First-principles data

[r²SCAN] Fe5Ti4Gd (P4/mmm): heat of formation = -0.07 eV atom⁻¹
[r²SCAN] Rb3Y2(AsO4)3 (Ia-3d): heat of formation = -2.27 eV atom⁻¹
[r²SCAN] FeTi5Sb3 (P6_3/mcm): heat of formation = -0.51 eV atom⁻¹
[r²SCAN] VAlCa2O6 (P2_1/c): heat of formation = -3.13 eV atom⁻¹
[r²SCAN] RhRe6B (P-6m2): heat of formation = -0.10 eV atom⁻¹
[r²SCAN+U] manganese(IV) oxide (MnO2) (I4_1/amd): heat of formation = -1.74 eV atom⁻¹ [experiment: MnO2 (P42/mnm): formation enthalpy -520 kJ/mol (298 K, Kubaschewski thermochemical tables)]
[r²SCAN] VTi2Mg3N6 (C2/m): heat of formation = -1.42 eV atom⁻¹
[r²SCAN] Sn3Si (P-1): heat of formation = 0.06 eV atom⁻¹
[r²SCAN] Ta6ScGe (Cmcm): heat of formation = -0.18 eV atom⁻¹
[r²SCAN+rVV10] Ti5CO5 (C2/m): heat of formation = -2.71 eV atom⁻¹
[r²SCAN+rVV10] LiPb4MnTa5S11 (R3m): heat of formation = -1.09 eV atom⁻¹
[r²SCAN] BaCaSn2Sb4 (Pmc21): heat of formation = -0.59 eV atom⁻¹
[r²SCAN+rVV10] Zn3O2Te (P1): heat of formation = -1.21 eV atom⁻¹
[r²SCAN+U] WCoBO6 (C2): heat of formation = -1.97 eV atom⁻¹
[r²SCAN] Ni2Fe4Y9 (P-1): heat of formation = 0.01 eV atom⁻¹
[r²SCAN+U] Fe6Ba2O11 (P-6): heat of formation = -1.97 eV atom⁻¹